Computed values

HSE03 gives O substituting for N (site 4 of 4) in Al₅ScN₆ (R3, No. 146) (1 of 12 replaced) (remark: doubtful: the moment doesn't fit the electron count, so bands are partly filled on this k-mesh) a computed widest DOS gap near the Fermi level E_F of 3.673 eV, a computed occupied-unoccupied gap of 0.000 eV, a total spin moment m_s of the cell of 0.750 μB and a maximum local spin moment of 0.119 μB.
PBE0@PBE gives neutral As on the P site (site 1 of 4) in ordered Ga₀.₈Al₀.₂P₀.₈As₀.₂ (Cm, No. 8) (30-site supercell) a computed widest DOS gap near the Fermi level E_F of 2.769 eV and a computed occupied-unoccupied gap of 2.769 eV.
PBE0 gives MoSSe (P6̄m2, No. 187) a computed widest DOS gap near the Fermi level E_F of 1.900 eV and a computed occupied-unoccupied gap of 1.900 eV. Experimentally, MoSSe (P3m1) has a band gap of 1.96 eV (film, 1 layer, 13 K, scanning tunnelling spectroscopy).
PBE0 predicts that a neutral Sb vacancy in Mn₂BaSb₂ (I4/mmm, No. 139) (25-site supercell) has a computed widest DOS gap near the Fermi level E_F of 0.933 eV, a computed occupied-unoccupied gap of 0.933 eV, a total spin moment m_s of the cell of 1 μB and a maximum local spin moment of 4.447 μB. As measured, undoped Mn2BaSb2 (tetragonal ThCr2Si2-type, I4/mmm) has a band gap of 0.41 eV (four-probe electrical resistivity).
HSE06@PBE predicts that S substituting for Cl (site 2 of 2) in ordered KCl₀.₆Br₀.₄ (C2/m, No. 12) (16.7% S doping) has a computed widest DOS gap near the Fermi level E_F of 2.800 eV, a computed occupied-unoccupied gap of 1.934 eV, a total spin moment m_s of the cell of 1 μB and a maximum local spin moment of 0.440 μB.
DFT-HSE06 predicts that PbSrGeO₄ (P2₁2₁2₁, No. 19) has a computed widest DOS gap near the Fermi level E_F of 4.824 eV and a computed occupied-unoccupied gap of 4.824 eV.
DFT-HSE06 gives Sn₄PbSe₅ (I4/mmm, No. 139) a computed widest DOS gap near the Fermi level E_F of 0.230 eV and a computed occupied-unoccupied gap of 0.230 eV.
DFT-PBEsol gives a neutral Rb interstitial in Rb4GaVF12 (P-3m1) (36-atom cell) a computed widest DOS gap near the Fermi level E_F of 1.186 eV and a computed occupied-unoccupied gap of 0.000 eV.
HSEsol predicts that Sc3InN4 (P2/c) has a computed widest DOS gap near the Fermi level E_F of 2.143 eV and a computed occupied-unoccupied gap of 2.143 eV.
DFT-PBEsol gives neutral interstitial La in lanthana (La₂O₃) (C2/m, No. 12) (30-atom simulation cell, -2.4% equibiaxial strain parallel to (101̄0)) a computed widest DOS gap near the Fermi level E_F of 2.775 eV and a computed occupied-unoccupied gap of 0.000 eV. Experiment gives undoped La2O3 (P-3m1) a band gap of 6.0 eV (indirect, approximate).
PBE+D3(BJ) gives neutral interstitial Bi in bismuth oxysulfide (Bi₂O₂S) (P3̄m1, No. 164) (30-site supercell) a computed widest DOS gap near the Fermi level E_F of 0.225 eV and a computed occupied-unoccupied gap of 0.000 eV.
r2SCANh gives neutral interstitial O in ScYSi₂O₇ (C2, No. 5) (33-site supercell) a computed widest DOS gap near the Fermi level E_F of 5.768 eV and a computed occupied-unoccupied gap of 5.768 eV.
PBE0+D3(BJ)-ATM gives a neutral In vacancy in delafossite copper indium oxide (28-site supercell) a computed widest DOS gap near the Fermi level E_F of 0.569 eV, a computed occupied-unoccupied gap of 0.000 eV, a total spin moment m_s of the cell of 3 μB and a maximum local spin moment of 0.393 μB.
DFT-HSE06 predicts that Cu substituting for Zn in ordered Mg₀.₇₅Zn₀.₂₅O (Pm3̄m, No. 221) (1 of 4 replaced) has a computed widest DOS gap near the Fermi level E_F of 1.974 eV and a computed occupied-unoccupied gap of 0.666 eV.
DFT-HSE06 predicts that a neutral N vacancy (next to 2 Ge and 1 Hf) in HfGe5N8 (I-4) (28-atom cell) has a computed widest DOS gap near the Fermi level E_F of 0.912 eV, a computed occupied-unoccupied gap of 0.734 eV, a total spin moment m_s of the cell of 0.998 μB and a maximum local spin moment of 0.147 μB.
DFT-PBE predicts that a neutral S vacancy in MnRb₂S₂ (Ibam, No. 72) (30-site supercell) (remark: not the ground state; doubtful) has a computed widest DOS gap near the Fermi level E_F of 0.388 eV.
DFT-PBE predicts that AlGa₅N₆ (Cm, No. 8) has a computed widest DOS gap near the Fermi level E_F of 2.055 eV and a computed occupied-unoccupied gap of 2.055 eV.
HSE06@PBE predicts that willemite-II silicon nitride has a computed widest DOS gap near the Fermi level E_F of 5.479 eV and a computed occupied-unoccupied gap of 5.479 eV. As measured, Si3N4 (amorphous) has a band gap of 5.0 eV (298 K).
HSE06@PBE predicts that Hg substituting for Na in nitratine (NaNO3) (R-3c) (1 in 8) (remark: doubtful) has a computed widest DOS gap near the Fermi level E_F of 2.312 eV.
DFT-r2SCAN gives N substituting for O (site 3 of 4) in ordered YTa₀.₅Nb₀.₅O₄ (P2, No. 3) (6.25% N doping) a computed widest DOS gap near the Fermi level E_F of 2.199 eV and a computed occupied-unoccupied gap of 1.210 eV.
r2SCAN+D3(BJ)-ATM gives a neutral Ge vacancy in ordered Ge₁.₅Si₁.₅N₄ (P6̄, No. 174) (42-site supercell) a computed widest DOS gap near the Fermi level E_F of 2.220 eV and a computed occupied-unoccupied gap of 0.617 eV.
PBE0 gives indium(III) nitride (InN) a computed widest DOS gap near the Fermi level E_F of 1.319 eV and a computed occupied-unoccupied gap of 1.319 eV. Measurements on it find a band gap of 0.7 eV (approximate).
DFT-HSE06 predicts that MnK₂S₂ (Ibam, No. 72) has a computed widest DOS gap near the Fermi level E_F of 3.029 eV, a computed occupied-unoccupied gap of 3.029 eV and a maximum local spin moment of 4.395 μB. In the lab, it shows an ordered moment of 2.279 μB (orthorhombic MnK2S2 type, single crystal, for Mn, 4 K, single-crystal neutron diffraction).
DFT-r2SCAN predicts that zinc silicate (Zn₂SiO₄) (I4̄2d, No. 122) has a computed widest DOS gap near the Fermi level E_F of 3.215 eV and a computed occupied-unoccupied gap of 3.215 eV. Experimentally, Zn2SiO4 (willemite, R-3) has a band gap of 5.4 eV.
PBE0@PBE gives Sb substituting for Si in α-cristobalite silicon dioxide (25% Sb doping) a computed widest DOS gap near the Fermi level E_F of 3.317 eV, a computed occupied-unoccupied gap of 2.348 eV, a total spin moment m_s of the cell of 1 μB and a maximum local spin moment of 0.197 μB. In experiments on undoped SiO2 (phase not stated), the band gap is 9.0 eV (indirect).
mBJ predicts that a neutral Ga vacancy in ordered In₀.₅Ga₀.₂₅Al₀.₂₅N (I4̄, No. 82) (32-site supercell) has a computed widest DOS gap near the Fermi level E_F of 0.871 eV and a computed occupied-unoccupied gap of 0.387 eV.
HSE06@PBE predicts that Mg substituting for Zn in IGZO (InGaZnO₄) (R3m, No. 160) (1 of 4 replaced) has a computed widest DOS gap near the Fermi level E_F of 3.061 eV and a computed occupied-unoccupied gap of 3.061 eV. Experimentally, undoped InGaZnO4 (R-3m) has a band gap of 3.5 eV (single crystal).
DFT-PBEsol predicts that Zn substituting for Ga (site 1 of 2) in Ga2BiSe4 (P4/nnc) (1 in 8) has a computed widest DOS gap near the Fermi level E_F of 1.515 eV and a computed occupied-unoccupied gap of 0.000 eV.
HSE06@PBE gives Cd substituting for Al in α-rubidium tetrafluoroaluminate (P4/mbm, No. 127) (1 of 4 replaced) a computed widest DOS gap near the Fermi level E_F of 6.872 eV, a computed occupied-unoccupied gap of 1.006 eV, a total spin moment m_s of the cell of 1 μB and a maximum local spin moment of 0.165 μB.
GFN1-xTB (tight binding) gives ordered Si₀.₅Ge₀.₅ (Cm, No. 8) a computed widest DOS gap near the Fermi level E_F of 0.319 eV and a computed occupied-unoccupied gap of 0.319 eV. Measurements on Si0.5Ge0.5 (alloy, amorphous) find an optical gap of 1.45 eV (film, hydrogenated a-Si,Ge:H, about 50 at.% Ge, glow discharge, Tauc plot).
DFT-HSE06 gives Sn₂Cd₂GeO₈ (P1̄, No. 2) a computed widest DOS gap near the Fermi level E_F of 2.342 eV and a computed occupied-unoccupied gap of 2.342 eV.
DFT-r2SCAN gives Ge substituting for As in GaAlPAs (P3m1) (1 in 9) a computed widest DOS gap near the Fermi level E_F of 1.273 eV and a computed occupied-unoccupied gap of 0.000 eV.